{"compound": "C₅SiSn₂", "space_group": "Pmm2", "method": "PBEsol", "average volume per atom [Å³ per atom]": 12.5}
{"compound": "BiSbU", "space_group": "P4/nmm", "method": "SevenNet-0 (machine-learned potential)", "average volume per atom [Å³ per atom]": 28.8}
{"compound": "Zr4PSe5", "space_group": "C2/m", "system": "+0.8% biaxial strain in the (001) plane", "method": "GFN1-xTB (tight binding)", "average volume per atom [Å³ per atom]": 23.8}
{"compound": "IrO₆RbSb", "space_group": "P312", "method": "r²SCAN", "average volume per atom [Å³ per atom]": 16.9}
{"compound": "NaSnF2I", "space_group": "P21/m", "method": "PBEsol", "average volume per atom [Å³ per atom]": 22.7}
{"compound": "Co₃Mn₂Zn", "space_group": "P3̄m1", "method": "PBEsol", "average volume per atom [Å³ per atom]": 11.0}
{"compound": "GaMnNb", "space_group": "I4mm", "method": "PBEsol", "average volume per atom [Å³ per atom]": 14.0}
{"compound": "C16H10ZnN4O2", "space_group": "P-1", "method": "rVV10", "average volume per atom [Å³ per atom]": 9.9}
{"compound": "Ag₂GeS₂Se₂Sr", "space_group": "P1", "system": "-1% (010) biaxial strain", "method": "r²SCAN", "average volume per atom [Å³ per atom]": 24.1}
{"compound": "Co₂FeIn₂Ir₂Mn", "space_group": "P4̄m2", "method": "PET-OMat-S (machine-learned potential)", "average volume per atom [Å³ per atom]": 14.7}
{"compound": "P₂Rb₂SSc₂", "space_group": "I4/mmm", "method": "r²SCAN", "average volume per atom [Å³ per atom]": 28.0}
{"compound": "ordered K₂LiAl₀.₅Ga₀.₅P₂", "space_group": "I222", "system": "at 6 gigapascals", "method": "r²SCAN", "average volume per atom [Å³ per atom]": 20.1}
{"compound": "BiLuZr", "space_group": "P4/nmm", "method": "PBEsol+U", "average volume per atom [Å³ per atom]": 24.9}
{"compound": "C₆H₉BrN₂S₂", "space_group": "C2/c", "experiment": "volume = 11.80 Å³/atom (291 K, diffraction)", "method": "r²SCAN+D3(BJ)", "average volume per atom [Å³ per atom]": 11.3}
{"compound": "BaNi₂Si", "space_group": "P6₃/mmc", "method": "MACE-MPA-0 (machine-learned potential)", "average volume per atom [Å³ per atom]": 20.1}
{"compound": "cupric telluride", "space_group": "P4₂/mnm", "experiment": "CuTe (Pmmn): volume = 22.45 Å³/atom (diffraction)", "method": "r²SCAN", "average volume per atom [Å³ per atom]": 25.2}